When CdNiNd4 (space group F-43m, no. 216) is calculated with DFT-PBE, the formation energy is -0.25 eV per atom.

When Ga2ScYO6 (space group P-3m1, no. 164) is calculated with DFT-r2SCAN, the formation energy is -2.99 eV per atom.

When RhHfSiP (space group P4/nmm, no. 129) is calculated with PET-OMAD-S (machine-learned potential), the formation energy is -0.84 eV per atom.

When SnSi2O6 (space group C222, no. 21) is calculated with DFT (LDA) (remark: doubtful: it includes the strain energy of another functional's geometry), the formation energy is -2.50 eV per atom.

When SnHfSr2O6 (space group I4/m, no. 87) is calculated with WC (remark: doubtful: it includes the strain energy of another functional's geometry), the formation energy is -2.98 eV per atom.

We ran PW91 on InPdLi2 (space group F-43m, no. 216) and found that its formation energy is -0.50 eV per atom.

We ran PBE+rVV10L on InAs (space group Immm, no. 71) and found that its formation energy is -0.05 eV per atom. In experiments on InAs (F-43m), the formation enthalpy is -58.6 kJ/mol (298 K).

When IrRh4Al5 (space group P4/m) is calculated with DFT-PBE (remark: doubtful: it includes the strain energy of another functional's geometry), the formation energy is -1.04 eV per atom.

When Sr2FeVO6 (space group P4/mmm) is calculated with DFT-PBE (remark: doubtful: it includes the strain energy of another functional's geometry), the formation energy is -2.39 eV per atom.

When SnIn2Cu2Sb (space group P-4m2, no. 115) is calculated with DFT-PBE (remark: doubtful: it includes the strain energy of another functional's geometry), the formation energy is 0.02 eV per atom.

When Ti2SrBaO6 (space group P4mm, no. 99) is calculated with DFT-PBE (remark: doubtful: it includes the strain energy of another functional's geometry), the formation energy is -3.08 eV per atom.

When AlInCdO4 (space group Imma, no. 74) is calculated with SCAN (remark: doubtful: it includes the strain energy of another functional's geometry), the formation energy is -2.20 eV per atom.

When NbW3S7Se (space group P3m1, no. 156) is calculated with DFT-PBEsol (remark: doubtful: it includes the strain energy of another functional's geometry), the formation energy is -0.95 eV per atom.

When Al4RhPt3 (space group R3, no. 146) is calculated with DFT-PBEsol, the formation energy is -1.02 eV per atom.

We ran DFT-PBE on Al12WNbTa2 (space group Pmmm, no. 47) (remark: doubtful: it includes the strain energy of another functional's geometry) and found that its formation energy is -0.29 eV per atom.

When Ge2SSe (space group Pmc21) is calculated with r2SCAN+rVV10 (remark: doubtful: it includes the strain energy of another functional's geometry), the formation energy is -0.26 eV per atom.

We ran revPBE on GeSnO4 (space group F-43m, no. 216) and found that its formation energy is -1.00 eV per atom.

When SnInNi2 (space group Fm-3m, no. 225) is calculated with optB88-vdW, the formation energy is 0.05 eV per atom.

We ran PBE+U on CoHg4O5 (space group C2/m, no. 12) and found that its formation energy is -0.66 eV per atom.

We ran DFT-PBE on Sn7Si (space group P3m1, no. 156) (remark: doubtful: it includes the strain energy of another functional's geometry) and found that its formation energy is 0.10 eV per atom.

We ran WC on Nb2LiKO6 (space group R3, no. 146) (remark: doubtful: it includes the strain energy of another functional's geometry) and found that its formation energy is -2.59 eV per atom.

When LiZn (space group Pm-3m) is calculated with DFT-PBEsol, the formation energy is -0.12 eV per atom.

When Al4RhRu3 (space group Im-3m, no. 229) is calculated with RPBE (remark: doubtful: it includes the strain energy of another functional's geometry), the formation energy is -0.74 eV per atom.

We ran DFT-PBE on GeAs2S2Te2 (space group Imm2) and found that its formation energy is 0.04 eV per atom.

We ran PBE+D3(BJ) on In4NPAs2 (space group Pm) (remark: doubtful: it includes the strain energy of another functional's geometry) and found that its formation energy is -0.03 eV per atom.

We ran DFT-PBE on FeBi2LaO6 (space group R3, no. 146) and found that its formation energy is -1.69 eV per atom.

When W2Ti2S7Se (space group Pm) is calculated with rev-vdW-DF2 (remark: doubtful: it includes the strain energy of another functional's geometry), the formation energy is -1.04 eV per atom.

When Zr3TiSnAl3 (space group Pm) is calculated with PW91 (remark: doubtful: it includes the strain energy of another functional's geometry), the formation energy is -0.41 eV per atom.

We ran LAK on Zr3Ti3In2C2 (space group Pmmm) (remark: doubtful: it includes the strain energy of another functional's geometry) and found that its formation energy is -0.58 eV per atom.

We ran DFT-PBEsol on Zr2GeSi3 (space group C2, no. 5) and found that its formation energy is -0.66 eV per atom.

When 8H-ZnS (P63mc starting geometry (form 1)) is calculated with PET-MAD-S 1.6 (machine-learned potential), the formation energy is -1.02 eV per atom. Experimentally, ZnS (F-43m) has a formation enthalpy of -206.1 kJ/mol.

When Re4S3Se5 (space group P3m1, no. 156) is calculated with PBE+D3(BJ), the formation energy is -0.23 eV per atom.